Calculated properties

Ni<sub>3</sub>Cu<sub>3</sub>Al<sub>2</sub> [R-3m]
functional: PET-OMat-S (machine-learned potential)
C<sub>11</sub>: 272.7 GPa
C<sub>12</sub>: 118.3 GPa
C<sub>13</sub>: 84.80 GPa
C<sub>33</sub>: 295.5 GPa
C<sub>44</sub>: 37.68 GPa

lanthanum scandium oxide (LaScO<sub>3</sub>) [P3m1]
functional: MACE-MPA-0 (machine-learned potential)
C<sub>11</sub>: 152.2 GPa
C<sub>12</sub>: 132.8 GPa
C<sub>13</sub>: 62.10 GPa
C<sub>33</sub>: 117.6 GPa
C<sub>44</sub>: 45.14 GPa

AsGa<sub>3</sub>N<sub>4</sub> [P3m1]
functional: PET-OMat-S+D3(BJ) (machine-learned potential)
C<sub>11</sub>: 250.5 GPa
C<sub>12</sub>: 103.3 GPa
C<sub>13</sub>: 65.54 GPa
C<sub>33</sub>: 192.4 GPa
C<sub>44</sub>: -248.1 GPa

TlGaAs<sub>2</sub> [P4/mmm]
functional: PET-OMat-S (machine-learned potential)
C<sub>11</sub>: 71.50 GPa
C<sub>12</sub>: 71.86 GPa
C<sub>13</sub>: 21.68 GPa
C<sub>33</sub>: 96.41 GPa
C<sub>44</sub>: 4.63 GPa

TaCu [P-6m2]
functional: EAM (force field)
C<sub>11</sub>: 75.78 GPa
C<sub>12</sub>: 251.7 GPa
C<sub>13</sub>: 53.78 GPa
C<sub>33</sub>: 243.8 GPa
C<sub>44</sub>: 27.80 GPa

GaAl<sub>2</sub>N<sub>2</sub>Sb [P3m1]
functional: PET-OMat-S (machine-learned potential)
remark: doubtful: the cell is unstable against strain in DFT
C<sub>11</sub>: 181.9 GPa
C<sub>12</sub>: 93.73 GPa
C<sub>13</sub>: 19.77 GPa
C<sub>33</sub>: 177.0 GPa
C<sub>44</sub>: -35.29 GPa

Cu<sub>3</sub>Al<sub>3</sub>N<sub>2</sub>F<sub>6</sub> [P-4m2]
functional: PET-MAD-S 1.6 (machine-learned potential)
C<sub>11</sub>: 156.7 GPa
C<sub>12</sub>: 87.35 GPa
C<sub>13</sub>: 74.17 GPa
C<sub>33</sub>: 145.4 GPa
C<sub>44</sub>: -1579 GPa

CdSiSb<sub>2</sub> [P4/mmm]
functional: SevenNet-0 (machine-learned potential)
C<sub>11</sub>: 44.79 GPa
C<sub>12</sub>: 27.51 GPa
C<sub>13</sub>: 15.23 GPa
C<sub>33</sub>: 24.90 GPa
C<sub>44</sub>: -16.15 GPa

YIr [Pm-3m], in the LuIr lattice
functional: r2SCAN
remark: doubtful: differences from other cells or methods may come from unequal k-meshes, smearings or other settings
C<sub>11</sub>: 57.47 GPa
C<sub>12</sub>: 249.3 GPa

CdGeSTe [R3m]
functional: PET-OMat-S (machine-learned potential)
C<sub>11</sub>: 63.22 GPa
C<sub>12</sub>: 27.87 GPa
C<sub>13</sub>: 5.77 GPa
C<sub>33</sub>: 25.23 GPa
C<sub>44</sub>: -8.87 GPa

Cu<sub>3</sub>Bi [Fm-3m]
functional: PBEsol
remark: doubtful: the cell is unstable against strain in DFT
C<sub>11</sub>: 86.79 GPa
C<sub>12</sub>: 113.4 GPa
C<sub>44</sub>: -22.29 GPa

SnZn<sub>4</sub>O<sub>5</sub> [R3m]
functional: MACE-MPA-0 (machine-learned potential)
C<sub>11</sub>: 128.1 GPa
C<sub>12</sub>: 108.8 GPa
C<sub>13</sub>: 56.61 GPa
C<sub>33</sub>: 180.3 GPa
C<sub>44</sub>: -38.80 GPa

Fe<sub>2</sub>CoSi [P4/mmm]
functional: PBE
remark: doubtful: the cell is unstable against strain in DFT
C<sub>11</sub>: 219.4 GPa
C<sub>12</sub>: 243.4 GPa
C<sub>13</sub>: 147.6 GPa
C<sub>33</sub>: 322.6 GPa
C<sub>44</sub>: 79.36 GPa

ordered PbSe<sub>0.5</sub>Te<sub>0.5</sub> [P-4m2]
functional: PBE
remark: doubtful: the cell is unstable against strain in DFT
C<sub>11</sub>: 23.67 GPa
C<sub>12</sub>: 33.30 GPa
C<sub>13</sub>: 26.23 GPa
C<sub>33</sub>: 29.23 GPa
C<sub>44</sub>: -4.71 GPa

palladium (Pd)
functional: GFN1-xTB (tight binding)
C<sub>11</sub>: 148.5 GPa
C<sub>12</sub>: 150.0 GPa
C<sub>44</sub>: 17.39 GPa
measured: C11 227.1 GPa (cubic, single crystal), C12 176 GPa (single crystal, 300 K), C44 71.7 GPa (single crystal)

InB<sub>2</sub>N<sub>2</sub>P [P3m1]
functional: PET-OMAD-S (machine-learned potential)
remark: doubtful: the cell is unstable against strain in DFT
C<sub>11</sub>: 163.5 GPa
C<sub>12</sub>: 198.8 GPa
C<sub>13</sub>: 105.0 GPa
C<sub>33</sub>: 435.4 GPa
C<sub>44</sub>: 80.42 GPa